DFT results

Task: estimate the DFT-PBE result for InGa₂AlO₆ (No. 146) (50% unlike-species pairs, R3 ordering).
Answer: computed band-gap energy 2.3 eV

Q: What does DFT-PBE give for L10 IrMn (-2.4% equibiaxial strain in (110))?
A: The V/N is 13 Å3/atom.
As measured, unstrained IrMn (P4/mmm) has a volume of 13.53 Å³/atom (diffraction).

Task: estimate the SCAN result for GaAl₂As₂Sb (No. 44).
Answer: computed direct band gap 1.335 eV

Q: What does DFT-PBEsol give for TiRuO4 (P-421m) (-1% biaxial strain in the (100) plane)?
A: The V/N is 10 Å3/atom.

Q: What does MACE-MPA-0 (machine-learned potential) give for wurtzite zinc monosulfide (No. 186) ((0001) plane strained biaxially by +2.4%, remaining dimensions unchanged)?
A: The total energy per atom referenced to zero strain is 11.42 meV/atom and the half-trace of the in-plane stress tensor (compression negative) is 3.541 GPa.

Q: What does DFT-PBE give for orthorhombic chromium(III) vanadate (No. 63) (uniaxially strained by -0.5% along [001])?
A: The magnetic moment per atom is 0.5 μ_B/atom.

Q: What does DFT-PBEsol give for K₄PCl (No. 166)?
A: The lattice parameter a is 5.524 angstrom, the unit cell dimension c is 25.40 angstrom, the ρ_calc is 1.653 g/cm^3 and the average nearest-neighbour interatomic distance is 3.174 angstrom.

Q: What does AM05 give for RuTaO4 (Cmmm) (remark: doubtful: it includes the strain energy of another functional's geometry)?
A: The heat of formation is -2.0 eV atom⁻¹.

Task: estimate the HSE06@PBE result for a sheet of SnGeSeTe (+3% uniaxial strain along a shortest lattice vector, other dimensions held) (remark: doubtful).
Answer: ionisation energy 5.1 eV

Task: estimate the DFT-PBEsol result for a sheet of ScTeCl.
Answer: computed band-gap energy 2.0 eV

Q: What does DFT-r2SCAN give for Rb₃MnNi₂F₉ (No. 194)?
A: The maximum site-projected spin moment is 4.570 μ_B.

Task: estimate the rev-vdW-DF2 result for TaS₂ (tantalum disulphide) (No. 166).
Answer: basal-plane resistivity scaling figure of merit (ρ0λ) 9.628 10⁻¹⁶ Ω m² and ρλ along the c-axis 110.0 10⁻¹⁶ Ω m²

Q: What does SevenNet-0 (machine-learned potential) give for Sr4RuIrO8 (C2/m) (-3% biaxial strain in the (010) plane)?
A: The total energy per atom referenced to zero strain is 15.55 meV/atom and the half-trace of the in-plane stress tensor (compression negative) is -6.083 GPa.

Task: estimate the DFT-PBEsol result for TaSbO5 (Pmma).
Answer: ρ_calc 6.579 g/cm^3, average nearest-neighbour interatomic distance 1.939 angstrom, lattice parameter a 3.896 angstrom, b lattice parameter 3.841 angstrom, unit cell dimension c 12.91 angstrom and average Sb-site bond length (6 nearest neighbors) 1.985 angstrom

Q: What does DFT-PBEsol give for MgMn₄S₆ (No. 148) ((0001) plane strained biaxially by -3.6%, remaining dimensions unchanged)?
A: The magnetic moment per atom is 0.0 μ_B/atom.

Task: estimate the DFT-PBE result for ordered Ge₀.₇₅Sn₀.₂₅ (No. 160) (uniaxially strained by +3% along [11-20]).
Answer: D(E) averaged from about 0.2 eV below to about 0.2 eV above EF 0.086 states/eV per atom, total energy per atom referenced to zero strain 5.851 meV/atom and σ_uniaxial (tensile > 0) 2.352 GPa